Simulation summary

formula; space group; system; experimental value; functional; V/N [Å^3/atom]
C14H16Cl2N2O6; No. 2; -2.4% biaxial strain in the (100) plane; unstrained C14H16Cl2N2O6 (P-1): volume 9.91 Å³/atom (180 K, diffraction); r²SCAN+D4; 9.2